Experimentally, unstrained RhSn2 (I4/mcm) has a volume of 19.37 Å³/atom (diffraction). When RhSn2 (I4/mcm) (+1% biaxial strain in the (110) plane) is calculated with PBEsol, the volume per atom is 19.6 Å3/atom.
When MgThI2Br4 (C2/m) is calculated with r2SCAN+D3(BJ) (remark: doubtful), the average electron effective mass is 4.45 m₀.
When Al1 Ta1 (P$\bar{6}$m2, no. 187) is calculated with r2SCAN+D3(BJ)-ATM, the (ρλ)_ab is 8.776 10⁻¹⁶ Ω m² and the (ρλ)_c is 26.52 10⁻¹⁶ Ω m².
When CdHgSTe (Pmm2) (+1.6% biaxial strain in the (001) plane) is calculated with PBEsol, the frequency of the lowest Γ-point optical mode (negative values denote imaginary frequencies) is 14.97 cm-1.
We ran PBEsol+DMFT on Al1 Ir1 Ti1 Zn1 (F$\bar{4}$3m, no. 216) and found that its calculated band gap is 0.32 eV.
When S2 Te1 Y2 (P$\bar{3}$m1, no. 164) is calculated with LDA, the volume per atom is 24.8 Å3/atom.
We ran PET-OMAD-S (machine-learned potential) on ordered Si$_{0.5}$Ge$_{0.25}$Sn$_{0.25}$ (Cm, no. 8) and found that its frequency of the lowest Γ-point optical mode (negative values denote imaginary frequencies) is 38.60 cm-1.
We ran r2SCAN on Al6 Ta1 Ti1 (P4/mmm, no. 123) and found that its ΔH$_{f}$ is -0.41 eV atom⁻¹.
When Fe2 Mo1 N1 Sc1 (P4/mmm, no. 123) (at the lattice parameters of MoFe$_{2}$GaN) is calculated with r2SCAN+rVV10, the magnetization M is 0.82 μB per atom.
We ran r2SCAN+D3(BJ) on Sc2TiGaO (P4/mmm) and found that its density of states within about 0.2 eV of the Fermi energy is 0.646 states/eV per atom, its spin polarisation near the Fermi level is 6.81 % and its maximum local spin moment is 0.616 Bohr magnetons.
When ordered ScSe$_{0.5}$Te$_{0.5}$ (C2/m, no. 12) is calculated with HSE12s, the calculated band gap is 0.00 eV.
When In3 N2 P1 (P3m1, no. 156) (uniaxial strain ∥ [11$\bar{2}$0]: +2%) is calculated with SevenNet-0 (machine-learned potential), the volume per atom is 19.2 Å3/atom.
When Al1 As3 Bi1 Ga1 (C222$_{1}$, no. 20) is calculated with r2SCAN, the density of states within about 0.4 eV of the Fermi energy is 0.158 states/eV per atom.
We ran OFR2 on MoP (P-6m2) (+2.4% uniaxial strain along [1-100], other dimensions held) and found that its density of states within about 0.2 eV of the Fermi energy is 0.428 states/eV per atom, its mean carrier speed at the Fermi energy is 5.719 10⁵ m/s, its energy difference ΔE with respect to the unstrained lattice is 8.365 meV per atom and its uniaxial normal stress (compression negative) is 7.967 GPa.
When Bi1 I3 Zn3 (Pm, no. 6) is calculated with LDA, the ΔH$_{f}$ is -0.47 eV atom⁻¹.
When In2 Rh2 Sn1 (P$\bar{3}$m1, no. 164) is calculated with r2SCAN, the a is 4.459 Å, the unit-cell edge length c is 5.551 Å, the mass per unit volume is 9.628 g/cm^3, the mean distance to the closest neighbouring atom is 2.718 Å, the minimum first-shell distance around Rh is 2.695 Å and the longest Rh–neighbour distance in the first coordination sphere is 3.030 Å.